{"compound": "Fe3Al2Si3O12 garnet", "method": "BLYP", "total magnetic moment per atom [μ_B/atom]": 0.20}
{"compound": "Rb2Cu2TiS4", "space_group": "P42/mcm", "method": "PBE0", "ΔEf [eV per atom]": -1.22}
{"compound": "CsYHgSe3", "space_group": "Cmcm", "method": "GGA-PBE", "atomic volume [Å³/atom]": 32.8, "experimental value": "volume 30.65 Å³/atom (153 K, diffraction)"}
{"compound": "Eu3Sb4S9", "space_group": "Pnma", "method": "r2SCANh", "total magnetic moment per atom [μ_B/atom]": 1.31}
{"compound": "Sr2CuO2Cl2", "space_group": "I4/mmm", "method": "r2SCANh", "computed smallest direct gap [eV]": 2.78}
{"compound": "hcp Sc", "space_group": "P63/mmc", "method": "r²SCAN", "C33 [GPa]": 124, "C44 [GPa]": 35.3, "C66 [GPa]": 32.8, "experimental value": "C33 107 GPa (hcp, 300 K), C44 27.7 GPa (hcp, single crystal, 298 K), C66 26.8 GPa (hcp, single crystal, 298 K)"}
{"compound": "Zr2Ga", "space_group": "I4/mcm", "method": "HSE", "ΔEf [eV per atom]": -0.53, "experimental value": "formation enthalpy -160 kJ/mol (give or take 0.022, by direct synthesis calorimetry)"}
{"compound": "tetragonal EuVO4", "space_group": "I41/amd", "method": "HSE06+D3", "computed Eg [eV]": 3.60}